First-principles data

At the HSE06 hybrid DFT level, orthorhombic Au3 Cu3 Nb2 Se8 (space group No. 16) shows a calculated least direct gap of 1.90 eV. At the r2SCANh level, hexagonal O8 Ti1 W3 (space group No. 186) shows a net moment of 0.00 μB per atom. According to r2SCAN+rVV10, LiAuGa2Te4 (space group I-4) has a lattice thermal conductivity along a at 300 K by the Boltzmann equation in r2SCAN of 0.72 W/(m K), a lattice thermal conductivity along b at 300 K by the Boltzmann equation in r2SCAN of 0.72 W/(m K), a lattice thermal conductivity along c at 300 K by the Boltzmann equation in r2SCAN of 0.57 W/(m K), a free path beyond which half of the heat is carried at 300 K by the Boltzmann equation in r2SCAN of 6.6 nm, a mean lattice thermal conductivity with one isotope of each element at 300 K by the Boltzmann equation in r2SCAN of 0.67 W/(m K) and a share of the heat-carrying phonons' scattering that is by four-phonon collisions at 300 K by the Boltzmann equation in r2SCAN of 30.1 %. At the r2SCAN, Reuss's bound at 300 K level, rhombohedral sodium azide shows a Reuss bulk modulus at 300 K by r2SCAN of 21.8 GPa. When NaN3 (C2/m) is measured, the bulk modulus is 17.56 GPa (equation of state). At the r2SCAN meta-GGA level, BaLaCu2O6 (space group Fm-3m) shows a bulk modulus of 169 GPa. According to r2SCAN meta-GGA, cubic H6 K2 Pd1 (space group No. 225) (carriers: electrons, per-atom: 0.1) has a superconducting temperature with 0.1 electrons per atom in r2SCAN of 0.8 K, a superconducting temperature by anisotropic theory with 0.1 electrons per atom in r2SCAN of 1.0 K, an electron-phonon coupling λ with 0.1 electrons per atom in r2SCAN of 0.34 and a logarithmic mean energy of the phonons that couple with 0.1 electrons per atom in r2SCAN of 77.3 meV. According to r2SCAN meta-GGA, tetragonal B8 Ba4 Br2 I1 Na1 O18 Y2 (space group No. 102) has a volume of 15.4 Å³ per atom. According to r2SCAN meta-GGA, tetragonal N4 O1 Ti5 (space group No. 87) has a calculated band gap of 0.00 eV. At the HSE06, on the structure from r2SCAN+U level, La2NiTiO6 (space group P21/c) shows an electronic permittivity of 5.03. According to r2SCAN meta-GGA, D019 Ti3Ga has an energy of formation of -0.35 eV per atom. According to HSE06 hybrid DFT, cubic platinum disulfide (PtS2) (space group No. 227) has a net moment of 0.00 μB per atom. According to r2SCAN+rVV10, rhombohedral Ga4 Sn1 (space group No. 166) has a bulk modulus of 60 GPa.